Computed values

We ran HSE06@PBE on Pb7S6Se (space group C2/m) and found that its theoretical VBM–CBM gap is 0.78 eV.
When Mo4SSe7 (space group Pm) is calculated with vdW-DF-cx, the theoretical VBM–CBM gap is 0.83 eV.
We ran GW (G0W0 from PBE) on cubic CaTiO3 (space group Pm-3m) (-1% biaxial strain in the (001) plane) and found that its theoretical VBM–CBM gap is 3.32 eV. In the lab, unstrained CaTiO3 (perovskite, Pnma) shows a band gap of 3.56 eV.
We ran DFT-PBEsol on VNb2WC4 (space group Pmm2) and found that its theoretical VBM–CBM gap is 0.00 eV.
We ran GW (G0W0 from PBE) on SiGe3O8 (space group Immm) and found that its theoretical VBM–CBM gap is 4.05 eV.
When tetragonal W5Si3 (uniaxial [001] strain of +2%, laterally clamped) is calculated with DFT-PBEsol, the theoretical VBM–CBM gap is 0.00 eV. Experiment gives unstrained W5Si3 (I4/mcm) a band gap of 0 eV (a metal, no gap).
When a free-standing 2D crystal of Ga4TeSeS2 is calculated with LAK, the theoretical VBM–CBM gap is 1.95 eV.
We ran DFT-r2SCAN on ZrSiO4 (space group Cmmm) and found that its theoretical VBM–CBM gap is 2.03 eV. Experiment gives ZrSiO4 (I41/amd) a band gap of 7.1 eV (estimate from synchrotron-excited luminescence spectra).
We ran PBE0@PBE on Ga3AlP4 (space group Pmm2) (under +2.25% shear between [100] and [010]) and found that its theoretical VBM–CBM gap is 2.77 eV.
When RbAu5 (space group P6/mmm) (in the unit cell of KAu5) is calculated with WC, the theoretical VBM–CBM gap is 0.00 eV.
When Mn2Fe3Ni7 (space group Fmmm) ((001) biaxial strain, ε_∥ = +1%, ε_⊥ = 0) is calculated with DFT-r2SCAN, the theoretical VBM–CBM gap is 0.00 eV.
When Cu3Mg2CdP4 (space group P-42m) is calculated with DFT-PBEsol, the theoretical VBM–CBM gap is 0.00 eV.